First-principles data

With r2SCAN, we obtain for Si (C2/m) ((001) biaxial strain, ε = +1.6%) an energy relative to the unstrained cell of 5.589 meV/atom and a mean in-plane stress, positive in tension of 2.625 GPa.
With r2SCAN, we obtain for lanthanum nickel oxide (LaNiO3) (R-3c) a volume of 11.1 Å³ per atom. Experimentally, it has a volume of 11.25 Å³/atom (diffraction).